According to DFT-PBE, L10 FePd has a bulk modulus of 168 GPa.
At the PET-OMat-S (machine-learned potential) level, Ru4Ge3C (#146) shows a bulk modulus of 171 GPa.
At the PET-OMat-S (machine-learned potential) level, intermetallic Mn6InSn (#187) (remark: not the ground state) shows a bulk modulus of 108 GPa.
According to PET-MAD-S 1.6 (machine-learned potential), NbTi3Si4 (Pm) has a bulk modulus of 149 GPa.
At the PET-OMat-S (machine-learned potential) level, KSbO2S (#99) shows a bulk modulus of 55 GPa.
At the DFT-PBEsol level, PdCd3 (Pm-3m) (on the lattice of ZrCd3) shows a bulk modulus of 47 GPa.
At the SevenNet-l3i5 (machine-learned potential) level, CsPbCl2Br (#123) shows a bulk modulus of 19 GPa.
According to DFT-PBE, SrTiSi2 (Pmc21) has a bulk modulus of 57 GPa.
At the PET-OMAD-S (machine-learned potential) level, WNbAlN3 (P-62m) shows a bulk modulus of 289 GPa.
According to DFT-PBE, wurtzite ZnTe (#186) has a bulk modulus of 46 GPa. In the lab, ZnTe (cubic ZnS type, F-43m) shows a bulk modulus of 51 GPa (mean cation polyhedral modulus, equals crystal's by symmetry).
According to DFT-PBE, cubic perovskite KCdF3 has a bulk modulus of 55 GPa.
According to DFT-r2SCAN, B2 NiAl (#221) has a bulk modulus of 185 GPa. When NiAl (Pm-3m) is measured, the bulk modulus is 158 GPa.